Simulation summary

HSE06 run on CsNa2Sb (cesium sodium antimonide) (R-3m) finished: calculated minimum direct energy gap = 0.850 eV, direction-averaged hole mass mh (harmonic mean) = 0.309 m₀
r²SCAN run on La2CrCo3P4 (lanthanum chromium cobalt phosphide) (P-4m2) (remark: doubtful) finished: density = 6.674 g cm⁻³, average nearest-neighbour interatomic distance = 2.480 angstrom, lattice parameter a = 4.078 angstrom, c = 9.434 angstrom, average distance from the Co site to its first coordination shell = 2.332 angstrom
HSE06 run on SnPbAs2 (tin lead arsenide) (R3m) finished: near-Fermi-level density of states (DOS, window half-width ≈ 0.2 eV) = 0.383 states/eV per atom, ⟨vF⟩ = 8.409 10⁵ m/s
PBEsol run on Ga3PAs2 (I-4m2) (remark: without LO-TO splitting) finished: highest Γ-point phonon frequency = 348 1/cm
r2SCAN+D3(BJ) run on C14H8S6 (P2_1/c), at 4 GPa (remark: without LO-TO splitting) finished: highest Γ-point phonon frequency = 3323 1/cm
HISS run on Lu2FeGaC (P4/mmm) finished: near-Fermi-level density of states (DOS, window half-width ≈ 0.2 eV) = 0.344 states/eV per atom
vdW-DF-cx run on Pb4SSeTe2 (Imma), Imma order with 62% unlike pairs (remark: doubtful: it includes the strain energy of another functional's geometry) finished: ΔE relative to the Cmmm configuration = -9.562 meV/atom
PBEsol run on Ti3MoPd2 intermetallic (P-3m1) finished: near-Fermi-level density of states (DOS, window half-width ≈ 0.4 eV) = 0.992 states/eV per atom
HSE06 run on Pt3NiGe4 (platinum nickel germanide) (Pm) finished: calculated E_gap = 0.0 eV
PBEsol run on zirconium monogermanide (P6_3/mmc), started as wurtzite finished: formation enthalpy = -0.4 eV per atom
rigid-ion Morse (force field) run on tin(IV) oxide (Pbca) finished: bulk modulus K = 190 GPa; vs expt.: SnO2 (P42/mnm): bulk modulus = 203 GPa (polycrystal, ultrasonic)
rev-vdW-DF2 run on Mo2TaS3Se3 (Cm) finished: atomic volume = 20 Å^3/atom
PET-OMat-S (machine-learned potential) run on VFe2Pd6 intermetallic (Fmmm) finished: lowest ω_opt(Γ) (< 0 if imaginary) = 103.9 1/cm
MACE-MPA-0 (machine-learned potential) run on Pb2ZrSnO6 (P4/mmm) finished: formation enthalpy = -2.0 eV per atom
HSE06+D3(BJ) run on C22H10Cl4N2 (P-1) finished: atomic volume = 12 Å^3/atom; vs expt.: volume = 12.57 Å³/atom (174 K, diffraction)
MS1 run on TiNb15 (Pm-3m), +2.4% biaxial strain in the (110) plane, other dimensions held finished: near-Fermi-level density of states (DOS, window half-width ≈ 0.4 eV) = 1.507 states/eV per atom